Computed values

In2GaP3 (space group Imm2), -0.8% uniaxial strain along [001] by PET-OMat-S (machine-learned potential) (remark: without LO-TO splitting) → highest-frequency Γ mode without LO–TO splitting 349 cm^-1
Zn$_{3}$Bi$_{2}$S$_{2}$Cl$_{8}$ (space group C2/m, no. 12) by LDA (remark: without LO-TO splitting) → highest-frequency Γ mode without LO–TO splitting 416 cm^-1
WMoS$_{4}$ (space group P-6m2, no. 187), +1% uniaxial strain along [1-100] by PBE+D3(BJ) → mean lateral strain ε$_{lat}$ -0.169 %
rock-salt yttrium monosulphide (space group Fm-3m, no. 225) by PBEsol → near-Fermi-level density of states (DOS, window half-width ≈ 0.2 eV) 0.458 states/eV per atom, mean Fermi velocity ⟨v$_{F}$⟩ 8.675 10⁵ m/s
Ba$_{2}$ZrSnO$_{6}$ (space group P4/mmm, no. 123), at 8 GPa by HSE06@PBE → calculated E$_{g}$^dir 4.784 eV; vs experiment: BaZr0.5Sn0.5O3 (alloy, Pm-3m) at ambient pressure: band gap = 4.2 eV (UV-vis diffuse reflectance at room temperature)
Pb$_{2}$TiHfO$_{6}$ (space group Amm2, no. 38) by PW91 → hole effective mass (harmonic mean over directions) 0.547 m₀
CuFeCl$_{4}$ (space group Cmmm, no. 65) by revPBE → magnetic moment 0.72 μB per atom
Pt$_{3}$Pd$_{5}$Ge$_{8}$ (space group Pm, no. 6) by PBE → E$_{form}$ -0.46 eV/atom
Fe$_{2}$AuNi (space group P2/m, no. 10) by PBE → near-Fermi-level density of states (DOS, window half-width ≈ 0.2 eV) 0.858 states/eV per atom, mean Fermi velocity ⟨v$_{F}$⟩ 3.390 10⁵ m/s, spin polarization ratio near the Fermi energy -61.56 %, largest local magnetic moment (spin contribution) 2.799 Bohr magnetons
ZrTi$_{2}$N$_{3}$ (space group C2/m, no. 12) by LDA → near-Fermi-level density of states (DOS, window half-width ≈ 0.4 eV) 0.395 states/eV per atom
BaSrZrTiO$_{6}$ (space group Pmmm, no. 47), at 2 GPa by rigid-ion Morse (force field) → V/N 13.3 Å3/atom
ScPt (space group Pm-3m), on the lattice of ScRu by PBE (remark: doubtful) → near-Fermi-level density of states (DOS, window half-width ≈ 0.2 eV) 0.580 states/eV per atom
PbAl2ZrO6 (space group P4/mmm) by PBEsol → G$_{VRH}$ 129.5 GPa, Young's modulus (Voigt–Reuss–Hill average) 321.3 GPa, elastic stiffness coefficient c$_{11}$ 364.4 GPa, elastic stiffness coefficient c$_{12}$ 149.9 GPa, elastic stiffness coefficient c$_{13}$ 121.2 GPa
VNb$_{2}$TaO$_{8}$ (space group P2/m, no. 10) by r2SCAN → calculated bandgap 0.00 eV
Ge3Si3N8 (space group P-6), +3% biaxial strain in the (0001) plane by PET-MAD-S 1.6+D3(BJ) (machine-learned potential) → V/N 11.8 Å3/atom
V$_{4}$In$_{2}$BO (space group P-3m1, no. 164) by AM05 (remark: doubtful: it includes the strain energy of another functional's geometry) → E$_{form}$ -0.55 eV/atom